First-principles data

K3NaCrCl6 (R-3m) (at 2 GPa) was studied in DFT-HSE06, where its net magnetic moment μ equals 0.36 μB/atom.
A 2D sheet of PbS was studied in PBE+SOC, where its theoretical VBM–CBM gap equals 1.36 eV.
orthorhombic TaNbGe<sub>4</sub> (F222, No. 22) was studied in PET-MAD-S 1.6 (machine-learned potential), where its lowest zone-center optical phonon frequency (negative if imaginary) equals 100.1 1/cm.
orthorhombic GaBAsSb (Pmm2, No. 25) (on the lattice of InBAsSb) was studied in r2SCAN+rVV10, where its electronic DOS in a window of about ±0.2 eV centered on the Fermi energy equals 0.425 states/eV per atom and its mean Fermi velocity ⟨v<sub>F</sub>⟩ equals 6.614 10⁵ m/s.
monoclinic In<sub>2</sub>GaN<sub>3</sub> (Pm, No. 6) was studied in DFT-PBEsol, where its unit-cell parameter a equals 5.925 Å, its b-axis length equals 3.399 Å, its lattice parameter c equals 8.364 Å, its ρ equals 6.730 g/cc, its mean distance to the closest neighbouring atom equals 2.034 Å and its ∠(a, c) of the conventional cell equals 90.36 °.
β-BiI was studied in DFT-PBE (remark: doubtful: it includes the strain energy of another functional's geometry), where its E<sub>form</sub> equals -0.39 eV per atom. When it is measured, the formation enthalpy is -13.33 kcal/mol, or -0.289 eV/atom (298 K).
MnCrOS (Pm) was studied in DFT-PBE, where its average distance from the Cr site to its first coordination shell equals 1.923 Å.
Within vdW-DF, rhombohedral ScCu<sub>3</sub>Se<sub>3</sub> (R-3, No. 148) is found to have an electron effective mass of 1.10 m_e.
Within DFT (LDA), α′-Ag3In (Pm-3m) is found to have an electronic DOS in a window of about ±0.2 eV centered on the Fermi energy of 0.280 states/eV per atom.
trigonal Zn<sub>2</sub>NiO<sub>3</sub> (P-3m1, No. 164) (-1% biaxial strain in the (0001) plane) was studied in PET-OMat-S (machine-learned potential), where its strain energy E<sub>s</sub> equals 1.932 meV per atom and its half-trace of the in-plane stress tensor (compression negative) equals -3.140 GPa.
Within DFT-PBE, orthorhombic Ag<sub>2</sub>CdIn (Pmm2, No. 25) is found to have an incompressibility of 65 GPa.
trigonal HfZr<sub>2</sub>CN<sub>2</sub> (P3m1, No. 156) was studied in DFT-PBEsol, where its electronic DOS in a window of about ±0.2 eV centered on the Fermi energy equals 0.283 states/eV per atom.
Within DFT-PBE, Na2CrFeF6 (C2/m) (-3% biaxial strain in the (001) plane, other dimensions held) is found to have a spin polarisation in the vicinity of the Fermi level of -10.05 %, a largest local magnetic moment (spin contribution) of 3.266 μ_B, a strain energy E<sub>s</sub> of 9.473 meV per atom and a half-trace of the in-plane stress tensor (compression negative) of -4.271 GPa.
In2S3 (R-3m) (-0.75% biaxial strain in the (0001) plane) was studied in r2SCAN+rVV10, where its lowest zone-center optical phonon frequency (negative if imaginary) equals -75.89 1/cm.
Within PET-OMAD-S (machine-learned potential), cubic MgAgCdSn (F-43m, No. 216) is found to have an E<sub>form</sub> of -0.02 eV per atom.
Within DFT-PBE, monoclinic CdCuW<sub>2</sub>O<sub>8</sub> (P2, No. 3) is found to have a ρ of 7.529 g/cc, a mean distance to the closest neighbouring atom of 1.900 Å, a unit-cell parameter a of 4.894 Å, a b-axis length of 6.036 Å, a lattice parameter c of 5.019 Å and a ∠(a, c) of the conventional cell of 92.44 °.
HfMoN2 (P-3m1) was studied in DFT (LDA) (remark: doubtful), where its electronic DOS in a window of about ±0.2 eV centered on the Fermi energy equals 0.259 states/eV per atom.
rhombohedral Cs<sub>2</sub>LiLuCl<sub>6</sub> (R-3m, No. 166) (+2.4% uniaxial strain along [11-20]) was studied in rSCAN, where its m<sub>h</sub>* (harmonic average over directions) equals 1.670 m_e.
Within Stillinger-Weber (force field), monoclinic Hg<sub>2</sub>Zn<sub>2</sub>SeTe<sub>3</sub> (Pm, No. 6) (-2% biaxial strain in the (001) plane) is found to have a strain energy E<sub>s</sub> of 5.722 meV per atom and a half-trace of the in-plane stress tensor (compression negative) of -1.593 GPa.
trigonal Mg<sub>2</sub>SSe (P3m1, No. 156) was studied in DFT-PBEsol (remark: without LO-TO splitting), where its maximum zone-center phonon frequency (no LO-TO splitting) equals 331 1/cm.
NbMo3Se8 (Pmm2) (-1.5% biaxial strain in the (001) plane) was studied in GFN1-xTB (tight binding) (remark: doubtful: it relaxed to a cell whose proportions differ from the given one's by over 8%), where its electronic DOS in a window of about ±0.4 eV centered on the Fermi energy equals 0.318 states/eV per atom, its strain energy E<sub>s</sub> equals 3.190 meV per atom and its half-trace of the in-plane stress tensor (compression negative) equals -1.909 GPa.
Within PET-OMat-S (machine-learned potential), monoclinic RuCoNi<sub>2</sub>Si<sub>8</sub> (P2/m, No. 10) is found to have an E<sub>form</sub> of -0.37 eV per atom.
orthorhombic TaV<sub>2</sub>WO<sub>8</sub> (Cmm2, No. 35) was studied in DFT-PBE (remark: not the ground state), where its electronic DOS in a window of about ±0.4 eV centered on the Fermi energy equals 0.366 states/eV per atom, its spin polarisation in the vicinity of the Fermi level equals 27.13 % and its largest local magnetic moment (spin contribution) equals 1.620 μ_B.
Within HSEsol, LaBiAl2O6 (I-42m) is found to have a theoretical E<sub>g</sub>^dir of 3.759 eV.
Within CHGNet 0.3.0+D3(BJ) (machine-learned potential), ε-InSe (P-6m2, No. 187) (+2% biaxial strain in the (0001) plane) is found to have a strain energy E<sub>s</sub> of 2.534 meV per atom and a half-trace of the in-plane stress tensor (compression negative) of 0.586 GPa.
ferroelectric LiNbO<sub>3</sub> (R3c, No. 161) was studied in DFT-PBE (remark: doubtful), where its electron effective mass equals 1.13 m_e.
orthorhombic TiSiO<sub>4</sub> (Cmmm, No. 65) was studied in DFT-r2SCAN, where its electron effective mass equals 0.91 m_e.
Within PET-OMat-S (machine-learned potential), monoclinic Sn<sub>3</sub>Ge<sub>2</sub>SiN<sub>8</sub> (Pm, No. 6) (+2% biaxial strain in the (001) plane) is found to have a volume per atom of 14.8 Å³/atom.
A 2D sheet of Ga<sub>2</sub>TeSe was studied in HSE06@PBE, where its theoretical E<sub>g</sub>^dir equals 1.973 eV.
Within PBE+D3(BJ), hexagonal NbReS<sub>2</sub>Se<sub>2</sub> (P-6m2, No. 187) is found to have an electronic DOS in a window of about ±0.2 eV centered on the Fermi energy of 0.742 states/eV per atom.
Within GLLB-SC, beta-Si<sub>3</sub>N<sub>4</sub> is found to have a theoretical E<sub>g</sub>^dir of 7.446 eV. In experiments on Si3N4 (cubic spinel, Fd-3m), the band gap is 4.8 eV (powder, soft X-ray absorption and emission spectroscopy).
tetragonal Pb<sub>3</sub>SnS<sub>2</sub>Te<sub>2</sub> (P4/mmm, No. 123) was studied in DFT-PBEsol, where its E<sub>form</sub> equals -0.35 eV per atom.